Formula; Space group; System; Method; Remark; Result; experiment
Mn2AlB2 MAB phase; -; +2.4% biaxial strain parallel to (100), zero out-of-plane strain; GGA-PBEsol; -; magnetic moment 0.19 μB/atom; -
rock-salt SnSe; -; -; AM05; -; volume 26.9 Å³/atom; volume = 27.27 Å³/atom (diffraction)
rhombohedral SrCa2Sc4O9; R32, rhombohedral; -; r²SCAN; -; "density 3.848 g/cm³; mean distance to the nearest neighbour 2.123 Å; lattice constant a 5.592 Å; lattice constant c 23.50 Å; mean distance from the Sc site to its 6 nearest neighbours 2.137 Å"; -
monoclinic Mn2Se3; P21/m, monoclinic; -; GGA-PBEsol; -; volume 17.7 Å³/atom; -
tetragonal Mn2PtIn3; P4/mmm, tetragonal; -; LAK; -; calculated band gap 0.00 eV; -
CsCl-type TiPd; -; -; MACE-MPA-0 (machine-learned potential); -; volume 16.2 Å³/atom; volume = 16.08 Å³/atom (diffraction)
orthorhombic Au2CdGeS4; Pmn21, orthorhombic; constrained to the Ag2CdGeS4 lattice; r²SCAN; -; calculated band gap 1.40 eV; -
orthorhombic BaAu4Se3; Cmcm, orthorhombic; -; optPBE-vdW; -; calculated band gap 0.00 eV; -
trigonal Ba2IrPtO6; P-3m1, trigonal; -; r²SCAN; -; density of states within about 0.2 eV of the Fermi level 0.909 states/eV per atom; -
LuHfN2; R-3m; -; PET-OMat-S (machine-learned potential); -; formation energy -1.92 eV/atom; -
scheelite-type BaWO4; I41/a; -2.4% uniaxial strain along [001]; evGW0@r²SCAN; -; calculated band gap 7.53 eV; -
rhombohedral As2O3; R3m, rhombohedral; uniaxial strain ε = -2% along [1-100]; LDA; doubtful: it relaxed to a cell whose proportions differ from the given one's by over 8%; volume 16.2 Å³/atom; unstrained As2O3 (P21/c): volume = 15.41 Å³/atom (diffraction)